Computed values

| compound | space group | case | theory | remark | result | expt. |
|---|---|---|---|---|---|---|
| ordered Hf0.25Ti0.75O2 | Cm | -1.2% isotropic strain within the (001) plane | GFN1-xTB (tight binding) | doubtful | reciprocal of the direction-averaged inverse hole effective mass 3.363 m_e | - |
| delafossite CuInO2 | R-3m | +0.8% biaxial strain in the (10-10) plane | PBE | - | a 3.347 angstrom; lattice constant c 17.66 angstrom; crystallographic density Dx 6.068 g/cm3; avg. NN distance rNN 1.949 angstrom; shortest In nearest-neighbour distance 2.211 angstrom; longest In bond length in the first coordination shell 2.226 angstrom | unstrained CuInO2 (R-3m): a = 3.292, c = 17.388 Å (diffraction) |
| PtRuNi2Si4 | Pm | - | MACE-MPA-0 (machine-learned potential) | - | K0 171 GPa | - |
| ordered Ga0.5Al0.5N | Pmc2_1 | - | rSCAN | - | theoretical minimum vertical band gap 3.593 eV | - |
| TiS2 | P-3m1 | +2.4% isotropic strain within the (0001) plane | PBE+D2 | - | average volume per atom 20 A^3/atom | unstrained TiS2 (P-3m1): volume 19.14 Å³/atom (diffraction) |
| TiVO4 | - | two-dimensional (2D) nanosheet, isotropic in-plane strain of +1.6% | PBEsol | - | work function 6.2 eV | - |
| chalcopyrite CuAlTe2 | - | uniaxially strained by +1.2% along [110] | HSE06 | - | theoretical minimum vertical band gap 1.911 eV | unstrained CuAlTe2 (I-42d): band gap 2.06 eV |
| wurtzite AlSb | P63mc | +1.6% biaxial strain in the (0001) plane | CHGNet 0.3.0 (machine-learned potential) | - | strain energy Es 3.263 meV per atom; half-trace of the in-plane stress tensor (compression negative) 0.919 GPa | - |